We ran a learned potential, on a structure that the potential relaxed and DFT didn't on Bi2Pt3O7 (P1) and found that its equilibrium volume V_0 from ML force field relaxation only (no DFT relaxation) is 13.00 Å³ per atom, its MLIP formation energy (MLIP-relaxed structure, no DFT relaxation) is -0.769 eV atom⁻¹ and its MLIP energy above competing phases (MLIP-relaxed structure, no DFT relaxation) is 77 meV per atom. We ran a learned potential, on a structure that the potential relaxed and DFT didn't on Ta2Re2N (No. 166) and found that its equilibrium volume V_0 from ML force field relaxation only (no DFT relaxation) is 13.94 Å³ per atom, its MLIP formation energy (MLIP-relaxed structure, no DFT relaxation) is -0.381 eV atom⁻¹ and its MLIP energy above competing phases (MLIP-relaxed structure, no DFT relaxation) is 317 meV per atom. We ran a learned potential, on a structure that the potential relaxed and DFT didn't on HfWC2 (R-3m) and found that its equilibrium volume V_0 from ML force field relaxation only (no DFT relaxation) is 11.19 Å³ per atom, its MLIP formation energy (MLIP-relaxed structure, no DFT relaxation) is -0.534 eV atom⁻¹ and its MLIP energy above competing phases (MLIP-relaxed structure, no DFT relaxation) is 116 meV per atom. We ran a learned potential, on a structure that the potential relaxed and DFT didn't on SeO2 (selenium(IV) oxide) (No. 14) and found that its equilibrium volume V_0 from ML force field relaxation only (no DFT relaxation) is 14.86 Å³ per atom, its MLIP formation energy (MLIP-relaxed structure, no DFT relaxation) is -0.751 eV atom⁻¹ and its MLIP energy above competing phases (MLIP-relaxed structure, no DFT relaxation) is 46 meV per atom. Measurements on SeO2 (P42/mbc) find a volume of 14.75 Å³/atom (286 K, diffraction) and a formation enthalpy of -53.8 kcal/mol (298 K). When Pd16Ga6O25 (Cm) is calculated with a learned potential, on a structure that the potential relaxed and DFT didn't, the equilibrium volume V_0 from ML force field relaxation only (no DFT relaxation) is 11.57 Å³ per atom, the MLIP formation energy (MLIP-relaxed structure, no DFT relaxation) is -1.080 eV atom⁻¹ and the MLIP energy above competing phases (MLIP-relaxed structure, no DFT relaxation) is 48 meV per atom. We ran a learned potential, on a structure that the potential relaxed and DFT didn't on HfZrOs2Sb2 (No. 115) and found that its equilibrium volume V_0 from ML force field relaxation only (no DFT relaxation) is 20.88 Å³ per atom, its MLIP formation energy (MLIP-relaxed structure, no DFT relaxation) is -0.399 eV atom⁻¹ and its MLIP energy above competing phases (MLIP-relaxed structure, no DFT relaxation) is 177 meV per atom. We ran a learned potential, on a structure that the potential relaxed and DFT didn't on KTi2SbO6 (No. 146) and found that its equilibrium volume V_0 from ML force field relaxation only (no DFT relaxation) is 14.82 Å³ per atom, its MLIP formation energy (MLIP-relaxed structure, no DFT relaxation) is -2.634 eV atom⁻¹ and its MLIP energy above competing phases (MLIP-relaxed structure, no DFT relaxation) is 55 meV per atom. We ran a learned potential, on a structure that the potential relaxed and DFT didn't on Rb2LiCl3 (Immm) and found that its equilibrium volume V_0 from ML force field relaxation only (no DFT relaxation) is 29.31 Å³ per atom, its MLIP formation energy (MLIP-relaxed structure, no DFT relaxation) is -2.154 eV atom⁻¹ and its MLIP energy above competing phases (MLIP-relaxed structure, no DFT relaxation) is 61 meV per atom.